Calculated properties

TiNaSe4 in P2_1/c, +1% biaxial strain in the (010) plane by PET-MAD-S 1.6 (machine-learned potential) -> cell volume per atom 24.9 A^3/atom [measured: unstrained TiNaSe4 (P21/c): volume 23.86 Å³/atom (diffraction)]
Hf2ZrTiO8 in P-42m by LAK -> E_f -3.75 eV per atom
PdKF6 in R-3m, -2.4% uniaxial strain along [1-100] by DFT-r2SCAN -> electronic density of states near the Fermi level (within about 0.2 eV) 1.054 states/eV per atom, total energy per atom referenced to zero strain 1.488 meV per atom, uniaxial stress (tension positive) -1.230 GPa
CrKRb2I6 in P-3m1 by DFT-r2SCAN -> cell volume per atom 48.8 A^3/atom
Ca6SO2Br6 in P-31m by HSE06+D3(BJ) (remark: without LO-TO splitting) -> top zone-centre optical mode 348 cm-1
Sn3Hg5 in P4/mmm by AM05 (remark: doubtful: it includes the strain energy of another functional's geometry) -> E_f 0.03 eV per atom
MgSr2H6 in P-3m1 by DD-PBE0 -> calculated energy band gap 4.11 eV
Sc2SeTe2 in R3m by DFT-HSE06 -> calculated smallest direct gap 1.879 eV
SrSnO3 (strontium stannate) in Imma, +1% biaxial strain in the (100) plane by DFT-r2SCAN -> calculated energy band gap 2.34 eV [measured: unstrained SrSnO3 (Pnma): band gap 4.0 eV (approximate value)]
layered perovskite Sr2MoO4 in I4/mmm, +2% uniaxial strain along [001], other dimensions held by DFT-r2SCAN -> mean nearest-neighbour distance 2.159 Å, minimum first-shell distance around Mo 1.949 Å, d_max from Mo to its first coordination shell 2.142 Å
Pb11SnAu2Ni6 in Pm by DFT-PBEsol -> cell volume per atom 21.8 A^3/atom
Y4HfSi3O14 in R-3m by SevenNet-0+D3(BJ) (machine-learned potential) -> lowest zone-centre optic mode frequency (negative when imaginary) -46.64 cm-1
Pd3FeB4 in Pmm2 by DFT-r2SCAN -> net magnetic moment μ 0.22 μB/atom
BaPbRuGe2 in I4mm by DFT-PBEsol -> E_f -0.31 eV per atom
TiGeO4 in Cm by GW (G₀W₀@PBEsol) -> calculated energy band gap 4.78 eV
PtSrCl6 in R-3m by PET-OMat-S+D3(BJ) (machine-learned potential) -> E_f -1.47 eV per atom